First-principles data

## Th2Se5 (Pbcn)
r²SCAN0 results
volume: 24.5 Å³ per atom
experiment: volume 24.07 Å³/atom (diffraction)

## perovskite MnNaF3
optB86b-vdW results
volume: 12.7 Å³ per atom
experiment: volume 12.76 Å³/atom (diffraction)